SbAgSn2Al2 in P-6m2 by PBE+D3 -> volume 22.7 Å³ per atom
FeS in P4/nmm by DFT-LDA -> lowest optical phonon at the zone centre (negative if imaginary) 258.0 cm⁻¹
10H-SiC in P3m1 by PBE+D3(BJ) -> volume 10.3 Å³ per atom; vs experiment: volume = 10.34 Å³/atom (diffraction)
CsCl-type OsHf, +2% (111) biaxial strain by DFT (PBE) -> lattice constant a 3.282 Å, density 17.34 g/cm³, mean distance to the nearest neighbour 2.775 Å, shortest distance from Os to its first shell of neighbours 2.775 Å, longest distance from Os to its first shell of neighbours 2.864 Å, strain normal to the (111) plane -1.544 %; vs experiment: unstrained OsHf (Pm-3m): a = 3.239 Å (diffraction)